Simulation summary

Compound & Space group & System & observed & Theory & Computed E$_{gap}$ [eV] \\
\hline
WSSe & P-6m2 & ε$_{biax}$ = -2% in the (0001) plane & WSSe (P3m1): optical gap 1.84 eV (film, 1 layer, photoluminescence band centre) & vdW-DF-cx & 0.95 \\
InGaAsSb & Pmn2$_{1}$ & - & - & PBE+D3 & 0.00 \\
MnFeSi & P6$_{3}$/mmc & - & - & DFT (PBEsol) & 0.00 \\
Ga$_{6}$AsN$_{5}$ & P31m & ε$_{biax}$ = +1.6% in the (0001) plane & - & HSE06@PBE & 1.66 \\
BaMg$_{2}$P$_{2}$ & P-3m1 & ε$_{biax}$ = +1.2% in the (10-10) plane & - & HSE06@PBE & 1.74 \\
tetragonal BaTiO$_{3}$ & - & - & band gap 3.3 eV (perovskite, approximate) & DFT (PBEsol) & 1.80 \\
Mn$_{4}$HgPb & P-6m2 & +2.4% (10-10) biaxial strain, out-of-plane dimension fixed & - & DFT-LDA & 0.00 \\
SnOS & P2$_{1}$3 & - & - & B3LYP & 0.94 \\
ScPbAsBr$_{2}$ & P-6m2 & - & - & HSE06 hybrid DFT & 1.59 \\
InGaAl2N4 & P-42m & - & - & HSEsol & 2.92 \\
ZnLi & Pm-3m & - & - & optB86b-vdW & 0.00 \\
GeSi$_{3}$ & P3m1 & - & - & DFT-LDA & 0.34 \\
HfF$_{2}$I$_{2}$ & Cmmm & under uniaxial strain of +1.6% in the [100] direction, other dimensions fixed & - & HSE06@PBE & 2.82 \\
TaWMoP$_{3}$ & Cm & - & - & DFT-LDA & 0.00 \\
Hf3Ti2Ga3 & P63/mcm & +0.8% biaxial strain in the (0001) plane & - & r2SCAN meta-GGA & 0.00 \\
YInGa2Al2P6 & Cm & - & - & HSE06@PBE & 2.00 \\